Simulation summary

[HSE] zirconium titanate(001) slab (space group P2/c), 7.6 Å thick film: calculated band gap = 3.97 eV [experimental value: bulk ZrTiO4 (alloy, Pbcn): band gap 3.65 eV (diffuse reflectance at room temperature)]
[r²SCAN] GaB2As3 (space group P3m1), neutral boron antisite on the arsenic site (B(As)) (site 5 of 6), 36 atoms/cell: density of states within about 0.4 eV of the Fermi level = 0.122 states/eV per atom